BiSbS3 in C2, +3.6% biaxial strain in the (100) plane; PBE+D3(BJ) (remark: doubtful: it relaxed to a cell whose proportions differ from the given one's by over 8%); hole mass (harmonic mean over directions) 0.737 m_e; energy relative to the unstrained cell 12.54 meV/atom; mean in-plane stress, positive in tension 2.120 GPa
Li2PbNb2O7 in I4/mmm, tetragonal; DFT (PBE); formation energy -2.4 eV/atom
PbRuN2 in R3m, rhombohedral; r2SCAN+rVV10 (remark: doubtful: it includes the strain energy of another functional's geometry); formation energy 0.5 eV/atom
bismuth antimonate in Cmmm, orthorhombic, +1.6% uniaxial strain parallel to [001]; GW (G0W0@PBE); theoretical band gap 1.6 eV
zinc chloride in R-3m, rhombohedral; DFT-LDA (remark: without LO-TO splitting); highest zone-center phonon 268 cm-1
L12 Au3Ni in Pm-3m, at 4 GPa; DFT (PBEsol); lattice constant a 3.944 Å; density 17.59 g/cm³; mean distance to the nearest neighbour 2.788 Å; shortest distance from Au to its first shell of neighbours 2.788 Å; longest distance from Au to its first shell of neighbours 2.788 Å; change in volume -2.049 %
MoSSe, two-dimensional crystal; HSE06 hybrid DFT; theoretical smallest direct gap 2.252 eV
Li2FeO3 in Cmc21, orthorhombic; r2SCAN meta-GGA; theoretical smallest direct gap 0.832 eV
Hf4ZrCN4 in Imm2, orthorhombic, under biaxial strain of -2.4% in the (001) plane; MACE-MPA-0 (machine-learned potential); energy relative to the unstrained cell 24.59 meV/atom; mean in-plane stress, positive in tension -14.43 GPa
Ga2AlN3 in P3m1, trigonal; HSEsol; theoretical band gap 3.4 eV [experiment: Ga2AlN3 (alloy, P63mc): band gap 4.09 eV (film, photoluminescence peak)]
SrSnO2 in Cmc21; DFT-LDA; electron effective mass 0.33 m_e
PbFeO3 in Pm-3m, cubic; PW91; magnetic moment 0.7 μB/atom
MoCo in P4/mmm, tetragonal; DFT-LDA; magnetic moment 0.6 μB/atom
Sc2Al3B3N8 in Pm, monoclinic; r2SCANh; theoretical smallest direct gap 3.392 eV
CdI2-type hafnium disulfide; r2SCAN meta-GGA; theoretical band gap 1.2 eV [experiment: band gap 2.02 eV (300 K, transmittance and thermoreflectance)]
HfTi3Si3Ge in Pm, monoclinic; PET-OMAD-S (machine-learned potential); formation energy -0.8 eV/atom